First-principles data

At the PET-OMat-S (machine-learned potential) level, CuInSeS [No. 9] shows a GH of 22.76 GPa, a Young's modulus (Voigt–Reuss–Hill average) of 60.43 GPa, a Hill-averaged Poisson ratio of 0.327, an isotropic aggregate VP of 4.162 km s⁻¹, a transverse sound velocity vt of the polycrystalline aggregate of 2.108 km s⁻¹ and a θD^el of 245.8 K. According to PET-OMat-S (machine-learned potential), InGa4Al3As8 [No. 6] has a GH of 36.42 GPa and a Young's modulus (Voigt–Reuss–Hill average) of 91.01 GPa. At the EAM (force field) level, L10 PdNi shows a GH of 49.44 GPa, a Young's modulus (Voigt–Reuss–Hill average) of 134.1 GPa, an elastic constant C11 of 227.1 GPa, an elastic constant C12 of 94.85 GPa, an elastic constant C13 of 140.9 GPa and an elastic constant C33 of 188.5 GPa. According to PBE+D3(BJ), Pt2SSe2Te [No. 156] has a GH of 45.17 GPa, a Young's modulus (Voigt–Reuss–Hill average) of 112.7 GPa, an elastic constant C11 of 189.0 GPa, an elastic constant C12 of 62.61 GPa, an elastic constant C13 of 45.48 GPa and an elastic constant C33 of 71.23 GPa. Experiment gives AlSb (F-43m) a shear modulus of 31.9 GPa, a Young's modulus of 79.4 GPa (zincblende, isotropic polycrystal average), a C11 of 87.65 GPa, a C12 of 44.27 GPa (single crystal, 300 K), a C44 of 40.7 GPa (cubic) and a Poisson's ratio of 0.268 (isotropic average of measured elastic constants). At the GGA-PBE level, AlSb [No. 216] shows a GH of 29.78 GPa, a Young's modulus (Voigt–Reuss–Hill average) of 74.42 GPa, an elastic constant C11 of 77.87 GPa, an elastic constant C12 of 35.38 GPa, an elastic constant C44 of 37.33 GPa and a Hill-averaged Poisson ratio of 0.250. At the GGA-PBE level, LiCuO2 [No. 12] shows a GH of 39.07 GPa, a Young's modulus (Voigt–Reuss–Hill average) of 100.7 GPa, a Hill-averaged Poisson ratio of 0.288, an isotropic aggregate VP of 5.508 km s⁻¹, a transverse sound velocity vt of the polycrystalline aggregate of 3.003 km s⁻¹ and a θD^el of 465.7 K. Experimentally, GaAs (F-43m) has a shear modulus of 48.8 GPa (zincblende, isotropic polycrystal average), a Young's modulus of 120.4 GPa (zincblende, isotropic polycrystal average), a C11 of 118.8 GPa (single crystal, 298 K, adiabatic), a C12 of 53.8 GPa (zinc blende, 300 K), a C44 of 59.6 GPa (zincblende) and a Poisson's ratio of 0.25. According to GFN1-xTB (tight binding), zinc-blende GaAs [F-43m] has a GH of 26.63 GPa, a Young's modulus (Voigt–Reuss–Hill average) of 69.06 GPa, an elastic constant C11 of 82.69 GPa, an elastic constant C12 of 43.63 GPa, an elastic constant C44 of 32.77 GPa and a Hill-averaged Poisson ratio of 0.297. At the PET-MAD-S 1.6 (machine-learned potential) level, In3GaP4 [No. 6] shows a GH of 34.77 GPa, a Young's modulus (Voigt–Reuss–Hill average) of 89.07 GPa, a Hill-averaged Poisson ratio of 0.281, an empirically estimated Vickers hardness of 5.251 GPa, an isotropic aggregate VP of 4.980 km s⁻¹ and a transverse sound velocity vt of the polycrystalline aggregate of 2.749 km s⁻¹. At the PET-MAD-S 1.6 (machine-learned potential) level, In2GaPAs2 [No. 8] shows a GH of 32.04 GPa, a Young's modulus (Voigt–Reuss–Hill average) of 81.79 GPa, a Hill-averaged Poisson ratio of 0.276, an empirically estimated Vickers hardness of 4.839 GPa, an isotropic aggregate VP of 4.464 km s⁻¹ and a transverse sound velocity vt of the polycrystalline aggregate of 2.482 km s⁻¹. At the MACE-MPA-0 (machine-learned potential) level, Na4Mg4SbP3 [No. 8] shows a GH of 13.81 GPa, a Young's modulus (Voigt–Reuss–Hill average) of 35.29 GPa, a largest normal-mode wavenumber at the simulation cell's Brillouin-zone center of 410.8 cm^-1, an E_mix (ref. NaMgP and NaMgSb, both P63mc) of 25.67 meV/atom, a Hill-averaged Poisson ratio of 0.278 and an isotropic aggregate VP of 4.658 km s⁻¹. At the PET-OMAD-S (machine-learned potential) level, Hf6C5N [No. 12] shows a GH of 168.9 GPa, a Young's modulus (Voigt–Reuss–Hill average) of 409.2 GPa and a Hill-averaged Poisson ratio of 0.211. According to MACE-MPA-0 (machine-learned potential), Ba2SnPbO6 [Fm-3m] has a GH of 67.35 GPa, a Young's modulus (Voigt–Reuss–Hill average) of 170.2 GPa and a largest normal-mode wavenumber at the simulation cell's Brillouin-zone center of 671.2 cm^-1. At the MACE-MPA-0 (machine-learned potential) level, antiperovskite Ca3PbO [No. 221] shows a GH of 40.09 GPa, a Young's modulus (Voigt–Reuss–Hill average) of 96.24 GPa, an elastic constant C11 of 94.77 GPa, an elastic constant C12 of 32.86 GPa, an elastic constant C44 of 47.67 GPa and a Hill-averaged Poisson ratio of 0.200. According to PET-OMat-S (machine-learned potential), Ga2AlInAsSb3 [No. 8] has a GH of 25.69 GPa, a Young's modulus (Voigt–Reuss–Hill average) of 64.94 GPa, a largest normal-mode wavenumber at the simulation cell's Brillouin-zone center of 296.4 cm^-1, an E_mix (ref. Ga2Al2AsSb3 and Ga2In2AsSb3, both Cm) of 14.12 meV/atom, a Hill-averaged Poisson ratio of 0.264 and an empirically estimated Vickers hardness of 3.879 GPa. According to DFT-LDA, Hg3Zn3STe5 [No. 156] has a GH of 18.84 GPa, a Young's modulus (Voigt–Reuss–Hill average) of 50.42 GPa, an elastic constant C11 of 76.55 GPa, an elastic constant C12 of 41.33 GPa and an elastic constant C13 of 33.62 GPa. At the EAM (force field) level, PtFeCo6 [No. 225] shows a GH of 51.66 GPa, a Young's modulus (Voigt–Reuss–Hill average) of 141.2 GPa, an elastic constant C11 of 203.8 GPa, an elastic constant C12 of 163.5 GPa, an elastic constant C44 of 95.01 GPa and a largest normal-mode wavenumber at the simulation cell's Brillouin-zone center of 304.7 cm^-1. At the Stillinger-Weber (force field) level, Zn4TeSe2S [P-42m] shows a GH of 33.17 GPa, a Young's modulus (Voigt–Reuss–Hill average) of 86.84 GPa, a largest normal-mode wavenumber at the simulation cell's Brillouin-zone center of 411.6 cm^-1, an E_mix (ref. Zn4Se3S and Zn4Te3S, both P-43m) of 16.65 meV/atom, a Hill-averaged Poisson ratio of 0.309 and an isotropic aggregate VP of 4.849 km s⁻¹. At the GGA-PBEsol level, CsTlP2S6 [No. 44] shows a GH of 4.81 GPa, a Young's modulus (Voigt–Reuss–Hill average) of 12.49 GPa, an isotropic aggregate VP of 2.134 km s⁻¹, a transverse sound velocity vt of the polycrystalline aggregate of 1.145 km s⁻¹ and a θD^el of 127.3 K. According to MACE-MPA-0 (machine-learned potential), La8O4Se3S5 [No. 1] has a GH of 30.24 GPa, a Young's modulus (Voigt–Reuss–Hill average) of 79.23 GPa, a largest normal-mode wavenumber at the simulation cell's Brillouin-zone center of 387.6 cm^-1, an E_mix (ref. La2OSe2 and La2OS2, both P21/c) of 6.774 meV/atom, a Hill-averaged Poisson ratio of 0.310 and an isotropic aggregate VP of 4.445 km s⁻¹. According to GFN1-xTB (tight binding), In4AsP2N [No. 111] has a GH of 19.67 GPa, a Young's modulus (Voigt–Reuss–Hill average) of 53.51 GPa, a largest normal-mode wavenumber at the simulation cell's Brillouin-zone center of 377.4 cm^-1, an E_mix (ref. In4AsP3 and In4AsN3, both P-43m) of 5.193 meV/atom, a Hill-averaged Poisson ratio of 0.360 and an empirically estimated Vickers hardness of 2.970 GPa. At the SevenNet-l3i5+D3(BJ) (machine-learned potential) level, Li4Ta3NbO12 [R3] shows a GH of 64.82 GPa, a Young's modulus (Voigt–Reuss–Hill average) of 165.2 GPa, a largest normal-mode wavenumber at the simulation cell's Brillouin-zone center of 898.4 cm^-1, an E_mix (ref. LiNbO3 and LiTaO3, both R3c) of 1.538 meV/atom, a Hill-averaged Poisson ratio of 0.275 and an isotropic aggregate VP of 5.596 km s⁻¹. At the GGA-PBE level, SiGe7 [No. 215] (remark: doubtful) shows a GH of 43.78 GPa, a Young's modulus (Voigt–Reuss–Hill average) of 105.7 GPa, a Hill-averaged Poisson ratio of 0.207, an empirically estimated Vickers hardness of 6.611 GPa, an isotropic aggregate VP of 5.013 km s⁻¹ and a transverse sound velocity vt of the polycrystalline aggregate of 3.048 km s⁻¹. At the GGA-PBE level, Ga4AsP3 [No. 215] shows a GH of 48.43 GPa, a Young's modulus (Voigt–Reuss–Hill average) of 118.8 GPa, an E_mix (ref. GaP and GaAs, both F-43m) of 7.358 meV/atom, a Hill-averaged Poisson ratio of 0.227, an empirically estimated Vickers hardness of 7.313 GPa and an isotropic aggregate VP of 5.639 km s⁻¹. At the PET-OMat-S+D3(BJ) (machine-learned potential) level, Al2GaSe2S [Cm] shows a GH of 19.10 GPa, a Young's modulus (Voigt–Reuss–Hill average) of 47.68 GPa and a largest normal-mode wavenumber at the simulation cell's Brillouin-zone center of 463.2 cm^-1.